Computed values

As measured, unstrained BAs (zinc blende, F-43m) has a smallest direct gap of 4.12 eV (300 K, spectroscopic ellipsometry).
Q: What does PBE0@PBE give for cubic boron arsenide (#216) ((001) in-plane biaxial strain of +1.2%)?
A: The computed smallest direct gap is 4.505 eV.

In experiments on GaP0.5As0.5 (alloy, F-43m), the smallest direct gap is 2.04 eV (polycrystal, 1e+17 carriers per cm³, 300 K, electroreflectance).
Task: estimate the DFT-PBEsol result for CuAu-ordered GaP0.5As0.5 (#115) (under biaxial strain of -3% in the (001) plane, other dimensions fixed).
Answer: computed smallest direct gap 1.279 eV

Experimentally, unstrained LiF (Fm-3m) has a band gap of 13.6 eV (direct, at zone centre).
Task: estimate the DFT-PBEsol result for LiF (Fm-3m) (+1% uniaxial strain along [001]).
Answer: computed smallest direct gap 9.022 eV

In experiments on AgBr (phase not stated) at ambient pressure, the smallest direct gap is 4.44 eV (4.2 K, exciton peak plus binding energy, optical absorption).
Task: estimate the DFT-r2SCAN result for rock-salt silver(I) bromide (P = 2 GPa).
Answer: computed smallest direct gap 3.404 eV

Q: What does RPBE+D3 give for CaZn2P2 (P-3m1) (-3% uniaxial strain along [0001])?
A: The computed smallest direct gap is 0.902 eV.

Experimentally, unstrained PtS (tetragonal, B17, P42/mmc) has an optical gap of 0.8 eV (polycrystal).
Task: estimate the DFT-PBE result for tetragonal platinum monosulfide ((001) in-plane biaxial strain of -2%).
Answer: computed smallest direct gap 0.308 eV

Q: What does DFT-PBEsol give for rhombohedral ordered Sc0.5Al0.5N (#166) (+1.12% [0001]/[11-20] shear strain)?
A: The computed smallest direct gap is 2.494 eV.

Q: What does GW (G₀W₀@PBE) give for T2-MgAl2C2 (P-3m1)?
A: The computed smallest direct gap is 3.775 eV.

Experiment gives BN (hexagonal (layered), P63/mmc) a smallest direct gap of 6.42 eV (film, 300 K, photocurrent excitation spectroscopy).
Q: What does GW (G₀W₀@PBE) give for hexagonal BN (boron nitride) (#187) ((0001) in-plane biaxial strain of +1.5%)?
A: The computed smallest direct gap is 5.937 eV.

Task: estimate the DFT (LDA) result for gahnite (zinc aluminate) (+2.4% uniaxial deformation along [001]).
Answer: computed smallest direct gap 4.120 eV

Q: What does HSE06@PBE give for hexagonal ordered Cd0.5Zn0.5S (#186) (using the HgZnS2 cell parameters)?
A: The computed smallest direct gap is 2.381 eV.

Task: estimate the HSE06@PBE result for fluorite-type strontium fluoride (under biaxial strain of +1.5% in the (110) plane, other dimensions fixed).
Answer: computed smallest direct gap 8.999 eV

In the lab, unstrained SnO2 (rutile, P42/mnm) shows a band gap of 3.5 eV.
Task: estimate the LDA (VWN) result for tetragonal rutile stannic oxide (under biaxial strain of +1.5% in the (001) plane, other dimensions fixed).
Answer: computed smallest direct gap 0.546 eV

Q: What does HSE06@PBE give for rhombohedral KLaO2 (#166)?
A: The computed smallest direct gap is 5.375 eV.

Q: What does HSE06@PBE give for α-lithium metaaluminate (#166) (-4.5% uniaxial deformation along [0001])?
A: The computed smallest direct gap is 8.450 eV.

When unstrained InN (P63mc) is measured, the band gap is 0.7 eV (300 K, direct).
Task: estimate the AM05+SOC result for wurtzite InN (P63mc) (+1.2% biaxial strain in the (0001) plane) (remark: doubtful: the gap is so narrow that the bands may be crossed or inverted).
Answer: computed smallest direct gap 0.044 eV

Task: estimate the GW (G₀W₀@PBE) result for hexagonal RbSnAs (#186) (remark: doubtful: the step to a band edge, which was taken from another method's bands, may not hold here).
Answer: computed smallest direct gap 0.564 eV

As measured, Mg0.5Zn0.5O (alloy, P63mc) has a band gap of 4.5 eV (film).
Q: What does GW (G₀W₀@PBE) give for hexagonal ordered Mg0.5Zn0.5O (#187) ((0001) in-plane biaxial strain of +2%)?
A: The computed smallest direct gap is 3.702 eV.

In experiments on ZnSe (F-43m), the band gap is 2.7 eV (p-type).
Task: estimate the HSE06@PBE result for sphalerite zinc(II) selenide ((001) in-plane biaxial strain of -0.75%).
Answer: computed smallest direct gap 2.378 eV

Q: What does HSE06@PBE give for ZrSiC2 (R3m) (+0.75% uniaxial strain along [0001])?
A: The computed smallest direct gap is 1.767 eV.

In the lab, BaF2 (Fm-3m) shows a smallest direct gap of 11.0 eV (far-UV reflectance).
Q: What does HSE06@PBE give for cubic barium fluoride (#225)?
A: The computed smallest direct gap is 9.080 eV.

When unstrained BaS (NaCl structure, Fm-3m) is measured, the smallest direct gap is 3.94 eV (2 K, at X).
Q: What does DFT-PBE give for cubic BaS (barium sulphide) (#225) (using the SrS cell parameters)?
A: The computed smallest direct gap is 1.872 eV.

Task: estimate the DFT-r2SCAN result for MgHgS2 (P-4m2) (+1% biaxial strain in the (001) plane).
Answer: computed smallest direct gap 1.630 eV

As measured, SiO2 (P42/mnm) has an optical gap of 8.75 eV (single crystal, 290 K, optical absorption threshold).
Q: What does DFT-PBEsol give for fluorite-type silicon dioxide?
A: The computed smallest direct gap is 1.952 eV.

In experiments on SrCl2 (Fm-3m) at ambient pressure, the band gap is 7.5 eV.
Q: What does PBE0@PBE give for fluorite-type strontium chloride (P = 1.5 GPa)?
A: The computed smallest direct gap is 7.595 eV.

Task: estimate the PBE0@PBE result for tetragonal InAl2As3 (#119).
Answer: computed smallest direct gap 2.407 eV

Q: What does MS2 give for trigonal BeZnS2 (#156) (under biaxial strain of +3% in the (0001) plane, other dimensions fixed)?
A: The computed smallest direct gap is 3.582 eV.

Measurements on InP (F-43m) find a band gap of 1.35 eV (300 K).
Task: estimate the revPBE result for zinc-blende InP (F-43m).
Answer: computed smallest direct gap 0.390 eV

Task: estimate the HSE06@PBE result for scheelite-type calcium selenate.
Answer: computed smallest direct gap 5.505 eV

Q: What does HSE03 give for trigonal In2GaN3 (#164)?
A: The computed smallest direct gap is 1.530 eV.

When unstrained CdS (sphalerite, F-43m) is measured, the band gap is 2.4 eV.
Task: estimate the HSE06@PBE result for zinc-blende cadmium(II) sulfide (#216) ((001) in-plane biaxial strain of +1.5%).
Answer: computed smallest direct gap 1.935 eV

Measurements on GaP (F-43m) at ambient pressure find a smallest direct gap of 2.78 eV (298 K, at zone centre).
Q: What does DFT-PBE give for zinc-blende gallium(III) phosphide (P = 2 GPa)?
A: The computed smallest direct gap is 2.088 eV.